AsAt₃ (R-3); vdW-DF2 (remark: doubtful); hole effective mass (harmonic mean over directions) 2.477 m0
Y₄HfSi₃O₁₄ (R-3m); r²SCAN; hole effective mass (harmonic mean over directions) 1.581 m0
C₁₆H₃₀Si₂ (P-1), at 1 GPa; LDA; hole effective mass (harmonic mean over directions) 2.863 m0
AgNa₂VSe₄ (I-42m), on the lattice of KNa2VSe4; GGA-PBEsol; hole effective mass (harmonic mean over directions) 0.578 m0
tungsten(IV) selenide (P-6m2), at 2 GPa; r²SCAN; hole effective mass (harmonic mean over directions) 1.041 m0; vs experiment: WSe2 (monolayer, P63/mmc): hole mass = 0.45 m_e (monolayer, temperature dependence of Shubnikov-de Haas oscillation amplitude)
HfSn₂PtS₈ (P3m1); r²SCAN; hole effective mass (harmonic mean over directions) 2.144 m0; median energy of optical excitations 4.803 eV
LaSc₃O₆ (Imm2), +0.5% biaxial strain in the (010) plane; GGA-PBEsol; hole effective mass (harmonic mean over directions) 1.068 m0; strain energy E_s 0.536 meV/atom; half-trace of the in-plane stress tensor (compression negative) 1.644 GPa
HgBr (I4/mmm), on the lattice of HgCl; r²SCAN+rVV10; hole effective mass (harmonic mean over directions) 0.499 m0
InBiSe₂ (R3m), +0.5% uniaxial strain along [1-100]; TASK; hole effective mass (harmonic mean over directions) 0.215 m0
Sr₃SnTe₄ (Pmm2); HLE17; hole effective mass (harmonic mean over directions) 0.488 m0
YBiO3 (P-3m1); r²SCAN; hole effective mass (harmonic mean over directions) 0.979 m0
ordered Sn₀.₅Si₂.₅N₄ (Pm), +6.75% shear strain between [010] and [001]; GFN1-xTB (tight binding); hole effective mass (harmonic mean over directions) 2.223 m0; strain energy E_s 9.803 meV/atom; shearing stress 4.016 GPa